Simulation summary

Task: estimate the r2SCAN+rVV10 result for an orthorhombic YReB4(041) slab (Pbam).
Answer: E_surf 2.60 J m⁻²

Task: estimate the G₀W₀@r2SCAN (with r2SCAN's spin-orbit coupling added) result for Hf2TiO6 (Pbcn).
Answer: calculated G0W0+SOC direct band gap 5.50 eV and calculated energy of the minimum direct gap above Eg in G₀W₀ with SO coupling 0.05 eV

Q: What does r2SCAN+rVV10 give for an orthorhombic NdTe2Se(010) slab (Cmcm)?
A: The E_surf is 0.19 J m⁻².

Q: What does DFT (r2SCAN) give for orthorhombic BaGaN (Cmcm)?
A: The magnetization M is 0.00 μ_B/atom.

Task: estimate the r2SCAN0 result for tetragonal Ba24CrSi7O40 (I-4m2) (remark: the magnetic order is undecided).
Answer: magnetization M 0.03 μ_B/atom

Task: estimate the r2SCAN+rVV10 result for AlS (R-3m).
Answer: ρ_calc 2.09 g cm⁻³, formation energy ΔEcp relative to the most competing phases 63 meV/atom and atomization energy per atom 4.40 eV per atom

Q: What does DFT (r2SCAN) give for a cubic LiMgPd2(331) slab (Fm-3m)?
A: The E_surf is 1.33 J m⁻².

Q: What does r2SCAN+U give for monoclinic nickel pyrovanadate (P2_1/c)?
A: The ρ_calc is 4.40 g cm⁻³ and the formation energy ΔEcp relative to the most competing phases is -5 meV/atom.

Task: estimate the r2SCAN+rVV10 result for orthorhombic Ba2Si5N8 (Pmn2_1).
Answer: formation energy per atom -1.44 eV per atom

Task: estimate the DFT (r2SCAN) result for rhombohedral Y2Cu7 (R-3m).
Answer: root-mean-square Fermi speed ⟨v_F²⟩^(1/2) 3.75 10⁵ m/s, unscreened plasma frequency along a 3.48 eV, ωp (E ∥ b) 3.48 eV and ωp (E ∥ c) 4.51 eV

Q: What does DFT (r2SCAN) give for a neutral O vacancy in NiTi2O5 (Cmcm) (O-rich)?
A: The ΔEf is 4.92 eV.

Task: estimate the DFT (r2SCAN) result for cubic dititanium nitride (Fd-3m).
Answer: cell volume per atom 12.3 Å3/atom
Experimentally, Ti2N (I41/amd) has a volume of 12.58 Å³/atom (diffraction).

Q: What does DFT (LDA) give for hexagonal titanium(II) sulfide (P-6m2)?
A: The cell volume per atom is 14.0 Å3/atom.
Experiment gives TiS (R-3m) a volume of 14.86 Å³/atom (diffraction).

Task: estimate the DFT (r2SCAN) result for triclinic Ag8Mg3Ga4WF28 (P1).
Answer: formation energy per atom -2.40 eV per atom

Q: What does hybrid DFT (HSE06) give for orthorhombic Ca3CdO4 (Cmmm)?
A: The calculated lowest direct bandgap is 4.49 eV.

Q: What does DFT (LDA) give for a cubic ordered W0.25Mo0.75(111) slab (Fm-3m)?
A: The E_surf is 3.53 J m⁻².